Simulation summary

At the rev-vdW-DF2 level, MnP-type FeP in Pnma (+2% equibiaxial strain in (001)) (remark: not the ground state) shows a density of states within about 0.2 eV of the Fermi level of 0.521 states/eV per atom, a spin polarisation near the Fermi level of -50.17 % and a largest spin moment on one atom of 0.419 μB. As measured, unstrained FeP (MnP-type orthorhombic, helimagnetic, Pnma) has an ordered moment of 0.37 μB (for Fe, neutron diffraction).

According to DFT (PBE), ordered W₀.₅Mo₀.₅O₂ in Cmmm has a density of states within about 0.2 eV of the Fermi level of 0.291 states/eV per atom.

At the DFT (PBEsol) level, LuGe₂ in Cmmm (-1% equibiaxial strain in (100)) shows a density of states within about 0.2 eV of the Fermi level of 0.329 states/eV per atom, an energy relative to the unstrained cell of 1.606 meV/atom and a mean in-plane stress, positive in tension of -1.418 GPa.

According to WC, NiMn in R3̄m (remark: not the ground state; doubtful) has a density of states within about 0.2 eV of the Fermi level of 1.647 states/eV per atom and a mean Fermi velocity of 2.796 10⁵ m/s.

According to r2SCAN+rVV10, AgGaS2 in P-6m2 has a density of states within about 0.2 eV of the Fermi level of 0.344 states/eV per atom.

At the DFT (PBEsol) level, V3Mn3Pb2 in Pm shows a density of states within about 0.2 eV of the Fermi level of 0.828 states/eV per atom, a spin polarisation near the Fermi level of 17.22 % and a largest spin moment on one atom of 2.045 μB.

According to PBE+D3(BJ), TaSe2 in R-3m has a density of states within about 0.2 eV of the Fermi level of 0.522 states/eV per atom, a mean Fermi velocity of 5.307 10⁵ m/s, a Drude plasma energy (mean over directions) of 4.493 eV, a Drude plasma energy (in the basal plane) of 5.249 eV, a Drude plasma energy (along c) of 2.333 eV and a resistivity times mean free path, ρλ (mean over directions) of 14.04 10⁻¹⁶ Ω m². As measured, TaSe2 (P63/mmc) has a plasma energy of 0.746 eV (single crystal, along c, polarised reflectivity) and a plasma energy of 0.746 eV (along c, from the spectral weight below 2,000 cm⁻¹, by infrared reflectivity, on a single crystal).

According to rSCAN, CsCl-type AlIr (remark: doubtful) has a density of states within about 0.2 eV of the Fermi level of 0.213 states/eV per atom and a mean Fermi velocity of 4.255 10⁵ m/s.

At the DFT (PBEsol) level, AuGa3 in Amm2 (+1.5% biaxial strain in the (001) plane) shows a density of states within about 0.2 eV of the Fermi level of 0.373 states/eV per atom and a mean in-plane stress, positive in tension of 0.824 GPa.

According to r2SCAN meta-GGA, ordered ReS₀.₅Se₁.₅ in P3m1 has a density of states within about 0.2 eV of the Fermi level of 0.693 states/eV per atom.

At the DFT (PBE) level, Nb₂ZrN₃ in P3̄m1 (pressurized to 6 GPa) shows a density of states within about 0.2 eV of the Fermi level of 0.390 states/eV per atom.

According to DFT (PBE), V2O5 in I4/mmm (at 5 GPa) has a density of states within about 0.2 eV of the Fermi level of 0.294 states/eV per atom.

According to DFT (PBEsol), VHfN₂ in P6̄m2 has a density of states within about 0.2 eV of the Fermi level of 0.601 states/eV per atom and a mean Fermi velocity of 3.924 10⁵ m/s.

According to DFT-LDA, Ta₄HfC₅ in R3̄m has a density of states within about 0.2 eV of the Fermi level of 0.271 states/eV per atom.

At the DFT (PBE) level, L12 PtNi₃ in Pm3̄m shows a density of states within about 0.2 eV of the Fermi level of 1.634 states/eV per atom, a mean Fermi velocity of 2.509 10⁵ m/s, a spin polarisation near the Fermi level of -67.34 %, a shear modulus (Hill average) of 90.93 GPa, a Young's modulus (Hill average) of 237.6 GPa and an elastic constant C11 of 282.7 GPa.

At the LAK level, Cu₃Ni₂ in C2/m (remark: doubtful) shows a density of states within about 0.2 eV of the Fermi level of 0.667 states/eV per atom.

According to PW91, Ni₂CoMn in Pmmm (-0.8% equibiaxial strain in (001)) (remark: not the ground state) has a density of states within about 0.2 eV of the Fermi level of 1.192 states/eV per atom, a mean Fermi velocity of 2.168 10⁵ m/s, a spin polarisation near the Fermi level of 7.35 % and a largest spin moment on one atom of 2.583 μB.

At the DFT (PBEsol) level, As₂O₃ in P4₂/mcm (remark: doubtful) shows a density of states within about 0.2 eV of the Fermi level of 0.140 states/eV per atom.

At the DFT (PBEsol) level, LaAu2Si2 in I4/mmm (-1.5% biaxial strain in the (001) plane, other dimensions held) shows a density of states within about 0.2 eV of the Fermi level of 0.258 states/eV per atom, an energy relative to the unstrained cell of 7.320 meV/atom and a mean in-plane stress, positive in tension of -4.216 GPa.

At the r2SCAN meta-GGA level, SnSb in F4̄3m shows a density of states within about 0.2 eV of the Fermi level of 0.993 states/eV per atom and a mean Fermi velocity of 4.610 10⁵ m/s.

According to r2SCAN+D3(BJ), Hg in P6/mmm (ε = +1.6% along [0001], all other strain components zero) (remark: doubtful) has a density of states within about 0.2 eV of the Fermi level of 0.152 states/eV per atom.

At the DFT (PBE) level, InAuPd₂ in Fm3̄m shows a density of states within about 0.2 eV of the Fermi level of 0.367 states/eV per atom and a mean Fermi velocity of 9.270 10⁵ m/s.

According to DFT (PBEsol), Pt3CoGeSi3 in Pm (-1.5% biaxial strain in the (001) plane, other dimensions held) has a density of states within about 0.2 eV of the Fermi level of 0.270 states/eV per atom, an energy relative to the unstrained cell of 9.686 meV/atom and a mean in-plane stress, positive in tension of -7.376 GPa.

At the DFT (PBEsol) level, Pd₃Fe in Pmmm shows a density of states within about 0.2 eV of the Fermi level of 0.786 states/eV per atom, a mean Fermi velocity of 3.691 10⁵ m/s, a spin polarisation near the Fermi level of -43.16 %, a shear modulus (Hill average) of 70.88 GPa, a Young's modulus (Hill average) of 190.1 GPa and a largest spin moment on one atom of 3.126 μB. In experiments on Pd3Fe (Cu3Au type, Pm-3m), the ordered moment is 3.1 μB (for Fe, atomically ordered, neutron diffraction).

At the DFT (PBEsol) level, CuSe in Fm3̄m shows a density of states within about 0.2 eV of the Fermi level of 0.492 states/eV per atom and a mean Fermi velocity of 8.578 10⁵ m/s.

At the r2SCAN+SOC level, WTaO₄ in P6̄m2 (-1.5% equibiaxial strain in (0001)) shows a density of states within about 0.2 eV of the Fermi level of 0.474 states/eV per atom.

At the LAK level, ZrTaC2 in P4/mmm shows a density of states within about 0.2 eV of the Fermi level of 0.263 states/eV per atom and a mean Fermi velocity of 8.306 10⁵ m/s.

At the MS2 level, AlCrNbC in P6̄m2 (+2.4% equibiaxial strain in (112̄0)) shows a density of states within about 0.2 eV of the Fermi level of 0.597 states/eV per atom.

At the r2SCAN meta-GGA level, TaZr2N3 in I4/mmm (+4.5% uniaxial strain along [100], other dimensions held) shows a density of states within about 0.2 eV of the Fermi level of 0.385 states/eV per atom and a uniaxial stress, positive in tension of 18.20 GPa.

According to r2SCAN+rVV10, cubic perovskite NbSrO₃ has a density of states within about 0.2 eV of the Fermi level of 0.244 states/eV per atom.

At the WC level, FePtNi2 in Pmmm (-0.8% biaxial strain in the (001) plane) shows a density of states within about 0.2 eV of the Fermi level of 1.026 states/eV per atom, a mean Fermi velocity of 2.784 10⁵ m/s, a spin polarisation near the Fermi level of -51.06 % and a largest spin moment on one atom of 2.777 μB.

At the DFT (PBE) level, SnCuAg₂ in Pmm2 (+1.6% equibiaxial strain in (001)) shows a density of states within about 0.2 eV of the Fermi level of 0.271 states/eV per atom.